DFT results

| formula | symmetry | case | theory | remark | result | lab value |
|---|---|---|---|---|---|---|
| GeSi3C6 | Cm | - | DFT (PBE) | - | volume 9.9 Å³ per atom | - |
| CaTi2O5 (calcium titanium oxide) | Pmmn, #59 | at p = 5 GPa | DFT (PBE) | - | volume 12.3 Å³ per atom | - |
| ZrGeN2 | P4/mmm | - | DFT (PBEsol) | - | volume 11.8 Å³ per atom | - |
| MgZnO2 | R-3m | - | DFT (PBE) | - | energy relative to the R3m structure 26.91 meV/atom | - |
| PbZnCdGeO6 | R3, #146 | with the lattice vectors of CdZnSnGeO6 | HSE06@PBE | - | calculated band gap 2.27 eV | - |
| Bi2SbGaTe6 | Cm, #8 | (100) biaxial strain, ε = -1.5% | rev-vdW-DF2 | - | energy relative to the unstrained cell 2.716 meV/atom; mean in-plane stress, positive in tension -0.858 GPa | - |
| intermetallic SrGa4 | I4/mmm, #139 | - | DFT (PBEsol) | - | volume 20.5 Å³ per atom | volume 21.22 Å³/atom (120 K, diffraction) |
| LaYSc2O6 (lanthanum yttrium scandium oxide) | P4/mmm, #123 | - | WC | - | calculated band gap 2.55 eV | - |
| Cu2InAlSe4 (copper indium aluminum selenide) | I-4, #82 | - | PBE+D3 | - | volume 23.2 Å³ per atom | - |
| delafossite CuYO2 | R-3m, #166 | uniaxial [0001] strain of -0.5% | DFT (PBEsol) | - | lowest optical phonon at the zone centre (negative if imaginary) 122.7 cm⁻¹; mean electronic relative permittivity 5.032; long-wavelength refractive index (mean over directions) 2.243; birefringence (extraordinary less ordinary index) -0.140 | - |
| Fe2OTe | - | sheet | PBE+U | doubtful: the cells may differ in a second way, such as a distortion that only some of them made, so their differences needn't come from the stated change | work function 4.64 eV | - |
| hexagonal-diamond Ge | P6_3/mmc, #194 | 2H diamond input geometry | GFN1-xTB (tight binding) | - | volume 24.3 Å³ per atom | Ge (Fd-3m): volume 22.64 Å³/atom (298 K, diffraction) |